Calculated properties

PBEsol predicts that Ba3Ge4 (Immm) (at 3 GPa) has a volume of 27.7 Å³ per atom. Experiment gives Ba3Ge4 (Cmmm) at ambient pressure a volume of 31.12 Å³/atom (diffraction).
MEAM (force field) predicts that orthorhombic AlPt₂ (Pmma, No. 51) (+1.5% biaxial strain in the (001) plane) has a volume of 14.7 Å³ per atom.
r2SCAN+D3(BJ) predicts that trigonal AlAsSSi (P3m1, No. 156) (+1% biaxial strain in the (0001) plane) has a volume of 22.7 Å³ per atom.
PBEsol predicts that orthorhombic Cr₃Ge₂V₃ (Pmm2, No. 25) has a volume of 12.2 Å³ per atom.
r2SCAN gives rhombohedral Bi₂FeO₆Sc (R-3, No. 148) a volume of 13.2 Å³ per atom.
r2SCAN predicts that hexagonal As₂Ba₃BiNa₃ (P-62m, No. 189) (at 3 GPa) has a volume of 29.6 Å³ per atom.
PBEsol predicts that orthorhombic AuBiLaSb (Pmm2, No. 25) has a volume of 26.1 Å³ per atom.
r2SCAN predicts that hexagonal Ca₂CuP₂Pd (P-6m2, No. 187) has a volume of 19.2 Å³ per atom.
PET-MAD-S 1.6 (machine-learned potential) predicts that scheelite-type O₄RbRe (+2% biaxial strain in the (100) plane) has a volume of 18.8 Å³ per atom.
HSE06 predicts that cubic STeW (F-43m, No. 216) has a volume of 22.3 Å³ per atom.
EAM (force field) predicts that Zr8Co3Cu (C222) has a volume of 18.1 Å³ per atom.
r2SCAN predicts that rhombohedral C₃Nb₄P (R-3m, No. 166) has a volume of 12.5 Å³ per atom.